| crystal | symmetry | case | functional | result | lab value |
|---|---|---|---|---|---|
| Mo2SSe3 | - | sheet | GFN1-xTB (tight binding) | calculated E_gap 1.28 eV | - |
| ε-triiron nitride | - | - | DFT-PBE | net magnetic moment μ 1.55 μB per atom | saturation moment per atom = 1.5 μB (spontaneous magnetisation) |
| NaSb | P63/mmc | started as NiAs type | DFT (LDA) | calculated E_gap 0.00 eV | NaSb (monoclinic, P21/c): band gap = 0.8 eV (approximate) |
| GeO4Sn | Cmmm | - | HSE03 | calculated E_gap 2.09 eV | - |